Computed values

1. Ba3Al2Si2 (Immm), +1.5% biaxial strain in the (100) plane: PET-OMAD-S (machine-learned potential) energy relative to the unstrained cell 3.158 meV/atom, mean in-plane stress, positive in tension 1.067 GPa
2. TiPdSi4 (#38), lattice fixed to that of TiNiSi4: DFT (r2SCAN) theoretical band gap 0.00 eV
3. GeSi6C7 (#160): GFN1-xTB (tight binding) hole mass (harmonic mean over directions) 1.032 m_e
4. GeSc2Se2Te2, sheet: DFT (PBE) (remark: doubtful) work function 4.83 eV
5. SnC2Si9 (#143), under biaxial strain of -2% in the (0001) plane: GFN1-xTB (tight binding) hole mass (harmonic mean over directions) 0.637 m_e, energy relative to the unstrained cell 11.56 meV/atom, mean in-plane stress, positive in tension -5.192 GPa
6. NbTi3O8 (#12), (100) biaxial strain, ε∥ = +2.4%, ε⊥ = 0: DFT (PBEsol) energy relative to the unstrained cell 18.79 meV/atom, mean in-plane stress, positive in tension 11.61 GPa
7. MgCdZn2O4 (Pm), +0.8% biaxial strain in the (001) plane: DFT-LDA hole mass (harmonic mean over directions) 0.423 m_e
8. CrVO4-type iron vanadate: PBE+U lattice constant a 5.680 Å, lattice constant b 8.421 Å, lattice constant c 6.273 Å [experiment: a = 5.628, b = 8.272, c = 6.112 Å (on the paper's own axes)]
9. V2WMoTe8 (#156), under biaxial strain of +1% in the (0001) plane: rev-vdW-DF2 strain normal to the (0001) plane -0.788 %
10. iron phosphorus trisulfide (#12): DFT (PBE) (remark: not the ground state) theoretical band gap 0.20 eV
11. Pt9Al2Ge (#164), lattice fixed to that of Ni9Al2Ge: DFT (PBEsol) density of states within about 0.4 eV of the Fermi level 0.288 states/eV per atom
12. cobalt (#227): RPBE net moment 1.77 μB per atom [experiment: Co (fcc): saturation moment per atom = 1.75 μB (extrapolated from high-temperature measurements on pure Co, magnetization)]
13. In2SeS (P21/m): GW (G0W0 from PBE) theoretical smallest direct gap 1.734 eV
14. cubic PbHfO3 (Pm-3m): revTPSS (remark: doubtful: it includes the strain energy of another functional's geometry) energy of formation -2.56 eV per atom
15. anti-NiAs-type niobium nitride: PET-OMAD-S (machine-learned potential) volume 10.4 Å³ per atom [experiment: volume = 10.55 Å³/atom (diffraction)]
16. SnSiGe2 (#6), under biaxial strain of +1.5% in the (100) plane: DFT (PBE) density of states within about 0.4 eV of the Fermi level 0.083 states/eV per atom, energy relative to the unstrained cell 4.131 meV/atom, mean in-plane stress, positive in tension 1.702 GPa